DFT results

| formula | symmetry | case | experiment | theory | remark | result |
|---|---|---|---|---|---|---|
| FeCl3 | - | sheet | - | DFT (PBE) | not the ground state | IP 7.22 eV |
| NaInO2 | R-3m | +2.4% biaxial strain in the (0001) plane | - | GLLB-SC | - | m_e* 0.36 m_0 |
| tetragonal CaTiO3 | I4/mcm | -2.4% biaxial strain in the (001) plane | unstrained CaTiO3 (I4/mcm): volume = 11.76 Å³/atom (298 K, diffraction) | rigid-ion Morse (force field) | - | mean atomic volume 11.0 Å³/atom |
| tetragonal AgNaCl₂ | P4/mmm | +1.6% biaxial strain in the (110) plane | - | PBE0@PBE | - | computed electronic band gap 3.55 eV |
| Mg2SSe | R-3m | +2.4% biaxial strain in the (11-20) plane, other dimensions held | - | PBEsol+D3(BJ) | doubtful | m_e* 0.31 m_0 |
| orthorhombic TiHfSr₂O₆ | Pmm2 | -1.5% biaxial strain in the (001) plane | - | DFT (r2SCAN) | - | mean atomic volume 12.8 Å³/atom |
| trigonal TiSi₄C₅ | P3m1 | - | - | GFN1-xTB (tight binding) | - | elastic stiffness coefficient c13 95.77 GPa; elastic stiffness coefficient c33 355.2 GPa; elastic stiffness coefficient c44 68.91 GPa |
| tetragonal Al₂MnTe₄ | I4̄2m | +3.6% shear strain between [001] and [100] | - | DFT (PBE) | - | magnetic moment 0.00 μB per atom |
| monoclinic MoWSe₄ | P2₁/m | - | - | PBE+D3(BJ) | - | cell length a 5.909 angstrom; lattice parameter b 3.280 angstrom; c-axis length 12.62 angstrom; crystal density 8.116 g/cm^3; mean nearest-neighbor separation 2.543 angstrom; ∠(a, c) of the conventional cell 94.70 deg |
| hexagonal W₃HfC₂ | P6₃/mmc | +2% biaxial strain in the (0001) plane, other dimensions held | - | LAK | - | DOS within ~0.4 eV of E_F 0.703 states/eV per atom |
| rhombohedral OsTaLi₂O₆ | R3 | - | - | DFT (PBEsol) | doubtful: it includes the strain energy of another functional's geometry | formation enthalpy -2.09 eV/atom |
| rhombohedral ZnCdSe₂ | R3m | - | - | PBE+D4 | - | structural energy difference relative to the P4̄m2 form 11.92 meV per atom |